KB3O5 [P21/c]; MS2; lattice constant a: 9.337 angstrom; unit cell dimension b: 6.642 angstrom; c lattice constant: 21.126 angstrom; unit cell parameter beta: 94.13 deg
GdVO4 [I41/amd]; PBE0; bulk modulus B: 131 GPa; vs observed: bulk modulus = 114.6 GPa (powder, ultrasonic measurements)
ytterbium phosphide [Fm-3m]; vdW-DF-cx; bulk modulus B: 72 GPa; vs observed: bulk modulus = 104 GPa (295 K, synchrotron powder X-ray diffraction under pressure)
ZrPt [Cmcm]; LAK; formation energy: -1.2 eV per atom; vs observed: formation enthalpy = -190 kJ/mol, or -0.99 eV/atom
ZnEu2Ge2OS6 [P-421m]; r2SCAN+D4; cell volume per atom: 22 Å3/atom
CoLaGe3 [I4mm]; r2SCAN+D4; total magnetic moment per atom: 0.0 μB per atom
rock-salt europium selenide; r2SCANh; formation energy: -2.4 eV per atom; vs observed: formation enthalpy = -392.4 kJ/mol (rock-salt, 298 K)
ZrSe3 [P21/m]; optB86b-vdW; formation energy: -1.1 eV per atom
Heusler GaMnRu2 [Fm-3m]; optB86b-vdW; Mn spin moment: 2.55 Bohr magnetons
NiCO3 [R-3c]; vdW-DF3-opt2; cell volume per atom: 9 Å3/atom; vs observed: volume = 9.05 Å³/atom (diffraction)
SnCaSiO5 [C2/c]; PBE+D3; cell volume per atom: 12 Å3/atom; vs observed: volume = 12.17 Å³/atom (diffraction)
AlB2-type vanadium diboride; r2SCAN+D4; bulk modulus B: 303 GPa; vs observed: bulk modulus = 322 GPa
uranium monoxide [Fm-3m]; BEEF-vdW; U spin moment: 1.80 Bohr magnetons
ZnCo2O4 [Fd-3m]; r2SCAN+U (remark: the highest of several); LO phonon frequency at Γ: 736 cm^-1
η-AuSn4 [Ccce]; optB86b-vdW; formation energy: -0.1 eV per atom; vs observed: AuSn4 (η, Aea2): formation enthalpy = -38.7 kJ/mol (273 K)
antimony selenoiodide [Pnma]; B3LYP (remark: it relaxed far from the starting structure); maximum phonon frequency at Γ with the non-analytical term correction: 228 cm^-1